crystal	space group	case	theory	remark	result	measured
(11-22) CuKSe surface	P6_3/mmc, hexagonal	-	r2SCAN	-	surface energy σ 0.39 J m-2	-
LaCu4Zn2	Pnma	-	r²SCAN+rVV10	-	average surface energy of the equilibrium crystal shape 1.49 J m-2; area fraction of the dominant facet family in the Wulff shape 21 %; equilibrium crystal shape (ECS) flatness 1.09; crystal elongation from the Wulff construction 1.02; sphericity of the equilibrium crystal shape 0.97; energy of formation for a particle 5 nanometres in size -0.029 eV atom⁻¹	-
(111) SnCdCu2Te2S2 surface	C2, monoclinic	-	r²SCAN+rVV10	may be polar	surface energy σ 0.52 J m-2	-
CaYCuSe3	Cmcm	(001) surface	r2SCAN	-	surface energy σ 0.53 J m-2	-
(001) Bi4Au2K surface	P4_2/mnm, tetragonal	-	r²SCAN+rVV10	-	work function φ 3.75 eV	-
Ni5Co2Li	P4/mmm, tetragonal	-	r2SCAN	-	net magnetization 0.87 μB/atom	-
Zn3TeS2	I-4m2, tetragonal	-	the study of doping limits (r²SCAN+rVV10, against HSE06's band edges)	-	p-type pinning energy relative to the VBM -0.56 eV; n-type pinning energy below the CBM 0.17 eV	-
MoTa4C4	I4/m, tetragonal	-	r2SCAN	-	crystal elongation from the Wulff construction 1; equilibrium crystal shape (ECS) flatness 1.018; area fraction of the dominant facet family in the Wulff shape 66 %; average surface energy of the equilibrium crystal shape 2.08 J m-2; energy of formation for a particle 5 nanometres in size -0.394 eV atom⁻¹; sphericity of the equilibrium crystal shape 0.81	-
Ti2LaBaO6	P4/mmm, tetragonal	-	r2SCAN	-	volumetric mass density 6.24 g/cc; energy relative to competing phases -12 meV atom⁻¹; cohesive energy (E_coh) 6.74 eV atom⁻¹; DOS at the Fermi level 0.28 per eV per atom	-
Ga4In2O9	P-3c1, trigonal	-	PBEsol	-	volumetric mass density 6.77 g/cc; energy relative to competing phases 42 meV atom⁻¹	-
PtGd	Pnma, orthorhombic	-	BEEF-vdW	the magnetic order is undecided	maximum on-site magnetic moment 6.96 Bohr magnetons; magnetic polarization J 1.76 T; Fermi-level spin polarization magnitude 12 %; energy of the lowest non-ferromagnetic order relative to the ferromagnetic state 0.0 meV per magnetic atom	saturation moment per atom = 3.35 μB (polycrystal, 4.2 K, spontaneous magnetization)
Zr2TaC3	I4/mmm	interstitial H	r2SCAN	in a cell of 24 atoms	binding energy of an extra hydrogen atom to the host lattice -1.18 eV; volume occupied by a single inserted H atom 2.7 Å^3	-
VLaGe3	P6_3/mmc, hexagonal	compare: elements	RPBE	-	RPBE equilibrium volume 20.11 Å³ per atom; formation energy computed using the RPBE functional -0.537 eV atom⁻¹; maximum local magnetic moment (RPBE) 0.76 Bohr magnetons	-
Cu2Ti3	I4/mmm, tetragonal	interstitial magnesium (Mg_i)	r2SCAN	with the framework broken	binding energy of an extra magnesium atom to the host lattice -2.82 eV	-
MgS2O7	P-1, triclinic	-	r2SCAN	-	mean atomic volume 13.4 Å³ per atom	-
CrB-type ZrAl	Cmcm	(130) surface	r2SCAN	-	work function φ 4.09 eV	-